Computed values

With r2SCAN+rVV10, we obtain for LaMnGe [P4/nmm] a density of states within about 0.4 eV of the Fermi level of 0.591 states/eV per atom, a spin polarisation near the Fermi level of -45.41 % and a largest spin moment on one atom of 4.043 μB. When it is measured, the ordered moment is 3.58 μB (for Mn, 2 K, neutron powder diffraction).
With TM, we obtain for Zr substituting for Nb (site 1 of 2) in NbIr [Pmma] (1 in 12) a density of states within about 0.4 eV of the Fermi level of 0.877 states/eV per atom.
Calculations on a sheet of Ta4WSe10 with vdW-DF-cx yield a density of states within about 0.4 eV of the Fermi level of 0.470 states/eV per atom.
Calculations on Sn substituting for Ge (site 2 of 3) in Ge3Sb2SeTe5 [P1] (1 in 9) with rVV10 (remark: doubtful) yield a density of states within about 0.4 eV of the Fermi level of 0.279 states/eV per atom.
Calculations on La2CoPdGe2N2 [P-4m2] with DFT (PBEsol) yield a density of states within about 0.4 eV of the Fermi level of 0.411 states/eV per atom and an energy of mixing from LaPdGeN and LaCoGeN in the P4/nmm structure of 18.29 meV/atom.
Calculations on NiCu₃O₆ [Cmmm] with DFT (PBEsol) yield a density of states within about 0.4 eV of the Fermi level of 0.715 states/eV per atom, a spin polarisation near the Fermi level of -5.78 % and a largest spin moment on one atom of 0.540 μB.
With HSE06 hybrid DFT, we obtain for the neutral magnesium self-interstitial (Mgᵢ) in Mg₇Sc [Fm-3m] (periodic cell with 64 atoms) a density of states within about 0.4 eV of the Fermi level of 0.571 states/eV per atom.
With r2SCAN+SOC, we obtain for a neutral platinum-on-zinc antisite (Pt_Zn) (site 2 of 2) in NbPt₁₂Zn₃ [P4/mmm] (periodic cell with 32 atoms) a density of states within about 0.4 eV of the Fermi level of 0.725 states/eV per atom.